Computed values

Within PET-OMat-S (machine-learned potential), Cu5S3Se2 in R3m is found to have an energy of formation of -0.16 eV per atom.
Ge2Sc2Te5 in P-3m1, #164 was studied in LAK (remark: doubtful: it includes the strain energy of another functional's geometry), where its energy of formation equals -0.60 eV per atom.
NbZr2Te6 in C2/m, #12 was studied in SCAN (remark: doubtful: it includes the strain energy of another functional's geometry), where its energy of formation equals -0.75 eV per atom.
Sr2NiOsO6 in P4/mmm, #123 was studied in PBE, where its energy of formation equals -1.70 eV per atom.
Within PBEsol, ordered K0.75Rb0.25NaSe in P-43m, #215 is found to have an energy of formation of -1.00 eV per atom.
Within SevenNet-l3i5+D3(BJ) (machine-learned potential), Pb2TiHfO6 in P4/mmm is found to have an energy of formation of -2.47 eV per atom.
PbHgO2 in Pmma, #51 was studied in PBE, where its energy of formation equals -0.53 eV per atom.
ZrSnTe4 in P2/m was studied in PBE+D3(BJ), where its energy of formation equals -0.46 eV per atom.
Within PBE, a sheet of Be2SnSe6O is found to have an energy of formation of -0.32 eV per atom.
trigonal Mg3Bi2 was studied in PBEsol, where its energy of formation equals -0.24 eV per atom. As measured, Mg3Bi2 (P-3m1) has a formation enthalpy of -150 kJ/mol, or -0.32 eV/atom (298 K, thermochemical tables).
Within r2SCAN, InGaS3 in P6_3/mmc, #194 is found to have an energy of formation of -0.65 eV per atom.
Within MACE-MPA-0 (machine-learned potential), InCuTa2O6 in R32, #155 is found to have an energy of formation of -2.14 eV per atom.